First-principles data

TiTlBr₆ in #148 by PBEsol -> elastic constant C33 36.69 GPa, elastic constant C44 12.56 GPa, Poisson's ratio (Hill average) 0.263, longitudinal speed of sound in a polycrystal 2.498 km/s, transverse speed of sound in a polycrystal 1.416 km/s, elastic Debye temperature 152.3 K
Sr₂SBr₂ in #166 by r2SCAN+rVV10 -> density 3.745 g/cm³, mean distance to the nearest neighbour 3.028 Å, lattice constant a 4.383 Å, lattice constant c 29.36 Å, mean distance from the Sr site to its 6 nearest neighbours 3.037 Å
Nb₄GaTe₈ in #216 by r2SCAN -> volume 27 Å³ per atom
NaClF₆ in #166 by HSE06 -> volume 15 Å³ per atom
Ti5Mo3 in P4/mmm, -0.75% uniaxial strain along [001] by MS-B86bl -> volume 16 Å³ per atom
Ta5In3 in Cmmm by v2-sregTM -> density of states within about 0.2 eV of the Fermi level 0.561 states/eV per atom
pyrite-type SnO2 in Pa-3, +2.25% shear strain between [110] and [001] by r2SCAN (remark: doubtful) -> hole mass (harmonic mean over directions) 2.212 m_e
La2SbSe in Fd-3m, +2.4% biaxial strain in the (001) plane by r2SCAN+rVV10 -> density of states within about 0.4 eV of the Fermi level 0.472 states/eV per atom
ZrCo6P4 in P-6m2, +2.4% biaxial strain in the (10-10) plane by PBEsol -> density of states within about 0.4 eV of the Fermi level 0.700 states/eV per atom, energy relative to the unstrained cell 16.57 meV/atom, mean in-plane stress, positive in tension 9.632 GPa
IFCl2 in P-1 by r2SCAN+D3(BJ) -> mean electron effective mass 0.82 electron masses
CO₂ in #62 by r2SCAN+D3(BJ) -> volume 14 Å³ per atom [measured: CO2 (Pa-3): volume 14.82 Å³/atom (150 K, diffraction)]
Ag₅SbS₄ in #12, -1% uniaxial strain along [100] by PBEsol -> volume 19 Å³ per atom [measured: unstrained Ag5SbS4 (Cmc21): volume 20.87 Å³/atom (diffraction)]
TaIrCu4 in F-43m by SevenNet-l3i5 (machine-learned potential) -> volume 13 Å³ per atom
Ni₂Ag₂In₅Bi in #156, +1.5% biaxial strain in the (0001) plane by r2SCAN (remark: doubtful) -> density of states within about 0.2 eV of the Fermi level 0.447 states/eV per atom
C₄H₆Te₄ in #14 by r2SCAN+SOC -> density of states within about 0.4 eV of the Fermi level 0.117 states/eV per atom
CuOF in #12 by HISS -> net magnetic moment 0.3 μB per atom
YTaN₂O in #26, at 20 GPa by PBEsol -> calculated smallest direct gap 1.199 eV [measured: YTaN2O (alloy, Pnma) at ambient pressure: band gap 2.1 eV (diffuse reflectance)]
Fe₆GaSi in #166 by PBEsol -> formation energy -0.3 eV per atom
Sc3AsS3 in Cm by HSE06 -> formation energy -1.6 eV per atom
TiTa₄Co₅ in #123 by optB88-vdW (remark: doubtful: it includes the strain energy of another functional's geometry) -> formation energy -0.2 eV per atom
AuGaSTe in #156, on the lattice of InGaSTe by r2SCAN+D3(BJ) -> mean distance to the nearest neighbour 2.470 Å, mean distance from the Au site to its 4 nearest neighbours 2.486 Å
PtS₂ in #166, at 8 GPa by HSE06+D3 -> volume 19 Å³ per atom [measured: PtS2 (P-3m1) at ambient pressure: volume 18.26 Å³/atom (diffraction)]
TiMoNi2Al4 in Pmm2 by EAM (force field) (remark: doubtful: it relaxed to a cell whose proportions differ from the given one's by over 8%) -> lowest optical phonon at the zone centre (negative if imaginary) 34.59 cm⁻¹
AgCa2GaTe4 in I-42m by N12 -> calculated band gap 1.3 eV
GeZrO₃ in #221 by TM -> median energy of the optical transitions 4.341 eV
Sr₄NbSb₃O₁₄ in #8, -1% biaxial strain in the (001) plane by HSE06 -> calculated smallest direct gap 2.472 eV
C₆N₆O₃ in #4, +1.5% biaxial strain in the (001) plane by PBEsol+D3 -> calculated smallest direct gap 2.878 eV
Mg2Mn2S3Te in Cm, spins parallel by PBE0 -> largest spin moment on one atom 4.517 μB
Be₄CdS₅ in #156 by PBEsol -> volume 16 Å³ per atom
Pd₇Cd in #225 by GFN1-xTB (tight binding) -> shear modulus (Hill average) 16.27 GPa, Young's modulus (Hill average) 46.76 GPa, elastic constant C11 136.8 GPa, elastic constant C12 117.2 GPa, elastic constant C44 22.85 GPa, Poisson's ratio (Hill average) 0.437
Co₄NiCu in #156 by PET-OMat-S (machine-learned potential) -> lowest optical phonon at the zone centre (negative if imaginary) 67.95 cm⁻¹
Pt₂Si in #225 by r2SCAN -> volume 15 Å³ per atom [measured: Pt2Si (I4/mmm): volume 15.49 Å³/atom (diffraction)]